Calculated properties

## rhombohedral Bi2Sc3KTe2 (R-3m)
PBEsol results
crystallographic density D_x: 6.09 g/cm3
DOS at the Fermi level: 0.19 per eV per atom

## tetragonal Bi2YO4Cl (P4/mmm)
optB86b-vdW results
average volume per atom: 16.7 Å3/atom
measured: volume 16.46 Å³/atom (diffraction)

## cubic Ga3Zn (Pm-3m)
r2SCAN results
average volume per atom: 16.9 Å3/atom

## orthorhombic HgPd2Ra2 (Immm)
r2SCAN results
magnetization M: 0.00 μ_B/atom

## hexagonal disilver oxide
r2SCAN results
crystallographic density D_x: 9.02 g/cm3
energy above the convex hull of competing phases: 94 meV/atom
cohesive energy (E_coh): 2.91 eV per atom
DOS at the Fermi level: 0.46 per eV per atom
measured: Ag2O (Pn-3m): density 7.14 g/cm³ (298 K), cohesive energy 849.32 kJ/mol (enthalpy of atomisation at 298 K)

## cubic CuPtSi (F-43m)
r2SCAN results
formation enthalpy: -0.29 eV per atom

## tetragonal ZnPdTh4 (I422)
phonons alone in PBEsol, at 300 K results
300 K mean free path of conduction electrons: 2.3 nm

## trigonal Sc2NH2 (P-3m1)
r2SCAN results
minimum eigenvalue of the electron-phonon resistivity tensor ρ_e-ph at 300 K: 23.26 μΩ cm
maximum-to-minimum directional resistivity ratio: 1.16
r2SCAN electron-phonon resistivity at 77 K in the Ziman approximation: 1.39 μΩ cm
temperature coefficient of the phonon-limited resistivity at 300 K in r2SCAN: 0.468 % per K
electron transport lifetime τ_tr at 300 K (Drude model, r2SCAN): 12.6 fs
plasma energy ħω_p (r2SCAN): 3.90 eV

## hexagonal AlMgLu (P-62m)
r2SCAN results
crystallographic density D_x: 5.60 g/cm3
energy above the convex hull of competing phases: 5 meV/atom
cohesive energy (E_coh): 3.50 eV per atom
DOS at the Fermi level: 0.18 per eV per atom

## cubic Laves phase yttrium dialuminide
r2SCAN results
computed band gap: 0.00 eV
measured: band gap 0 eV (a metal, no gap)

## LaPtSi (I41md)
r2SCAN results
crystallographic density D_x: 9.02 g/cm3
energy above the convex hull of competing phases: -62 meV/atom
cohesive energy (E_coh): 6.01 eV per atom
DOS at the Fermi level: 0.63 per eV per atom

## tetragonal In3Cs2 (I4/mmm)
r2SCAN, for the best-conducting or the mean polarisation results
photon energy at which the imaginary part of the interband dielectric function reaches 1 (highest-conductivity polarization or polarization average): 0.40 eV

## hexagonal scandium disilicide (ScSi2) (P6/mmm)
r2SCAN results
average volume per atom: 16.8 Å3/atom
measured: volume 15.02 Å³/atom (diffraction)

## monoclinic Sr3Si2As4 (C2/c)
r2SCAN+rVV10 results
mean free path above which phonons carry half of the heat at 300 K (Boltzmann transport, r²SCAN): 33.1 nm
average lattice thermal conductivity κ_L at 300 K without isotope scattering (Boltzmann transport equation, r2SCAN): 3.66 W/m·K
τ_4ph⁻¹/τ_tot⁻¹ for heat-carrying modes (r2SCAN-BTE, T = 300 K): 8 %
maximum directional lattice thermal conductivity at 300 K from the Boltzmann transport equation with r2SCAN: 4.39 W/m·K
κ_lat of a polycrystal with 50 nm grains normalised to the single-crystal value (vdW-corrected r2SCAN, T = 300 K): 59 %

## monoclinic beryllium monohydride (BeH) (C2/m)
r2SCAN results
average volume per atom: 7.7 Å3/atom

## tetragonal stannous chlorofluoride (SnClF) (P4/nmm)
an independent-particle absorption spectrum (r2SCAN+rVV10, shifted to HSE06's gap) results
optical anisotropy Δn (589 nm): 0.225
optical constant n at 589 nm: 2.30
computed offset of the absorption edge above E_g: 1.00 eV

## tetragonal PdTh2 (I4/mcm)
r2SCAN, for the best-conducting or the mean polarisation results
lowest plasmon energy (best-conducting or mean polarization): 12.68 eV

## cubic AlOs2Si (Fm-3m)
LDA results
reflectivity at 58.4 nm (TDDFT): 37.5 %
reflectivity at 30.4 nm (TDDFT): 0.98 %
absorption length at 58.4 nm (TDDFT): 6.9 nm
absorption length at 30.4 nm (TDDFT): 31.6 nm

## hexagonal Al3Th (P63/mmc)
r2SCAN, for the best-conducting or the mean polarisation results
lowest plasmon energy (best-conducting or mean polarization): 14.48 eV

## tetragonal PbZr2H (I4/mcm)
PBEsol results
magnetization M: 0.00 μ_B/atom

## anti-Ruddlesden-Popper Ca4Sb2O (I4/mmm)
r2SCAN+rVV10 results
crystallographic density D_x: 3.95 g/cm3
energy above the convex hull of competing phases: -74 meV/atom
cohesive energy (E_coh): 4.35 eV per atom

## cubic Os2TaSc (Fm-3m)
r2SCAN results
formation enthalpy: -0.61 eV per atom

## rhombohedral Nb2CN (R-3m)
r2SCAN, for the best-conducting or the mean polarisation results
remark: above a zero of ε1 at 3.17 eV that is too damped to count
lowest plasmon energy (best-conducting or mean polarization): 18.10 eV

## hexagonal BeSrSi (P63/mmc)
r2SCAN results
formation enthalpy: -0.33 eV per atom